Simulation summary

Crystal & Symmetry & System & Theory & Remark & Result & lab value \\
\hline
Sr₂As & I4/mmm & neutral Asᵢ, 30-atom simulation cell & hybrid DFT (HSE06) & - & calculated occupied-unoccupied gap 0.000 eV; largest on-site spin moment 0.047 μB & - \\
LaY4Ag & P4/mmm & - & DFT (PBEsol) & - & bulk elastic modulus 45 GPa & - \\
alpha-Rb2Te & Pnma & (001) surface, 10.9 Å film & DFT (PBEsol) & - & surface formation energy 0.20 J/m^2 & - \\
YAl₃N₄ & Pm-3m & - & DFT (PBEsol) & - & cell volume per atom 10.3 Å^3/atom & - \\
Y₃Pt₂Ni & P2₁/m & Sr_Y (next to 1 Ni and 6 Pt), on 1 of 12 sublattice sites & PET-OMat-S (machine-learned potential) & - & substitutional energy 1.23 eV & - \\
Ti₃Pd₄ & R-3 & - & DFT (r2SCAN) & - & average DOS within approximately ±0.4 eV of the Fermi level 0.974 states/eV per atom & - \\
TiSnS₃Se & Imm2 & (1 1 0)-oriented surface, 15.1 Å thick layer & hybrid DFT (HSE06) & doubtful: it includes the strain energy of another functional's geometry & surface formation energy 0.24 J/m^2 & - \\
La₂TaIr₃Si₄ & P-4m2 & W_Ta, on 1 of 4 sublattice sites & MS1 & - & average DOS within approximately ±0.4 eV of the Fermi level 0.594 states/eV per atom & - \\
ordered Mg₀.₄Cd₀.₄Zn₀.₂S & Cm & (0 1 0)-oriented surface, 6.0 Å thick layer & hybrid DFT (HSE06) & - & surface formation energy 0.52 J/m^2 & - \\
orthorhombic Ba₂In₂O₅ & - & - & hybrid DFT (HSE06) & - & calculated maximum bandgap in the neighbourhood of the Fermi energy 2.285 eV; calculated occupied-unoccupied gap 2.285 eV & optical gap = 2.94 eV (at an unstated temperature, by diffuse reflectance spectroscopy, on a polycrystal) \\
Ca₃Mg₄La & P4/mmm & (1 1 0)-oriented surface, 5.5 Å thick layer & hybrid DFT (HSE06) & doubtful: it includes the strain energy of another functional's geometry & surface formation energy 0.62 J/m^2 & - \\
WMo₁₄Al & P4/mmm & neutral V_Mo (site 1 of 5), 32-atom supercell, elemental reference states & hybrid DFT (HSE06) & doubtful: it includes the strain energy of another functional's geometry & E_form 4.61 eV & - \\
AgF & P6₃/mmc & (10-10)-oriented surface, 13.2 Å thick layer & PET-MAD-S 1.6 (machine-learned potential) & - & surface formation energy 0.43 J/m^2 & - \\
ZrNbMoIr & F-43m & - & WC & - & average DOS within approximately ±0.4 eV of the Fermi level 0.508 states/eV per atom & - \\
Sc₂PdCu₂ & P4/mbm & Nb_Sc, on 1 of 12 sublattice sites & DFT (r2SCAN) & - & unit-cell edge length a 6.907 Å; c 3.426 Å; mean dopant-site bond length (CN = 6) 2.603 Å; lattice volume change on a per-atom basis -1.093 % & - \\
corundum-type V2O3 & R-3c & (11-20) surface, 4.8 Å film & hybrid DFT (HSE06) & - & E_vac − E_VBM 4.55 eV & - \\
Sc₂TiPt₉ & P4/mmm & neutral V_Sc, 24-atom simulation cell & hybrid DFT (HSE06) & - & average DOS within approximately ±0.4 eV of the Fermi level 0.572 states/eV per atom & - \\
MgZrPdAg & F-43m & (110) surface, 4.6 Å film & DFT (r2SCAN) & - & nearest-neighbor distance averaged over all atoms 2.749 Å; slab thickness between the outermost nuclei 3.252 Å; minimum interatomic distance 2.592 Å & - \\
PtS₂ & - & neutral V_S in a sheet, 36-atom simulation cell, S-rich chemical potentials & PET-OMAD-S (machine-learned potential) & - & E_form 1.88 eV & - \\
Mg₂RhGa & P6₃/mmc & Pb_Ga, on 1 of 8 sublattice sites & optB88-vdW & doubtful: it includes the strain energy of another functional's geometry & substitutional energy 1.20 eV & - \\
Al₆As₅Sb & Pmm2 & neutral V_Al (site 2 of 4), 48-atom supercell, elemental reference states & N12 & doubtful: it includes the strain energy of another functional's geometry & E_form 3.73 eV & - \\
TaMn₂Ge & P4/mmm & Pb_Ta, on 1 of 8 sublattice sites & DFT (r2SCAN) & - & average DOS within approximately ±0.4 eV of the Fermi level 0.752 states/eV per atom; total magnetization of the cell 31.18 μB; largest on-site spin moment 2.471 μB & - \\
RbAuZnS₂ & Cmme & neutral Au_S, 30-atom simulation cell & DFT (r2SCAN) & - & average displacement of first-nearest-neighbor atoms away from the defect site -0.313 Å; largest displacement magnitude among host-lattice atoms 0.524 Å & - \\
Y₂Ir₃CoGa₄ & P-4m2 & - & WC & - & average DOS within approximately ±0.4 eV of the Fermi level 0.525 states/eV per atom & - \\